Q: What does PET-OMat-S (machine-learned potential) give for CuAg₆Au₅ (Immm, #71)?
A: The volume is 17 Å³ per atom.

Measurements on CuLaS2 (P21/c) find a volume of 20.70 Å³/atom (diffraction).
Task: estimate the DFT (PBEsol) result for CuLaS₂ (P3m1, #156).
Answer: volume 22 Å³ per atom

Task: estimate the EAM (force field) result for Al₃Cu₂PtZr₃ (P6̄2m, #189) (remark: doubtful: it relaxed to a cell whose proportions differ from the given one's by over 8%).
Answer: volume 17 Å³ per atom

Task: estimate the HISS result for Sn₄Pd₇NiHf₄ (P4̄3m, #215).
Answer: volume 17 Å³ per atom

Task: estimate the r2SCAN meta-GGA result for Cu₄CdBaO₆ (C2/m, #12).
Answer: volume 13 Å³ per atom

Task: estimate the r2SCAN meta-GGA result for TiTa₅Nb₆ (Immm, #71).
Answer: volume 18 Å³ per atom

Q: What does DFT-LDA give for SbInSeTe₂ (R3m, #160)?
A: The volume is 28 Å³ per atom.

Q: What does r2SCAN meta-GGA give for AgCu₂Au (P4/mmm, #123)?
A: The volume is 14 Å³ per atom.

Q: What does rVV10 give for Mo₂S₃Te (C2/m, #12)?
A: The volume is 21 Å³ per atom.

Q: What does r2SCAN meta-GGA give for Al₃Co₂W₃ (P6̄2m, #189)?
A: The volume is 14 Å³ per atom.

Q: What does DFT (PBEsol) give for W₂VNbSi₂C₆ (Cm, #8)?
A: The volume is 12 Å³ per atom.

Task: estimate the HSE06 hybrid DFT result for AlGa₂B₂P₅ (Cm, #8).
Answer: volume 16 Å³ per atom

Q: What does r2SCAN meta-GGA give for HgLiK₂F₆ (Fm3̄m, #225)?
A: The volume is 14 Å³ per atom.

Task: estimate the EAM (force field) result for Fe4Co4Pt (Imm2).
Answer: volume 11 Å³ per atom

Q: What does r2SCAN meta-GGA give for Ru₃Ta₃GeSi₂ (P6̄2m, #189)?
A: The volume is 15 Å³ per atom.

In experiments on ScAuSn (F-43m), the volume is 22.04 Å³/atom (diffraction).
Q: What does r2SCAN+D3(BJ)-ATM give for ScAuSn (P63mc)?
A: The volume is 21 Å³ per atom.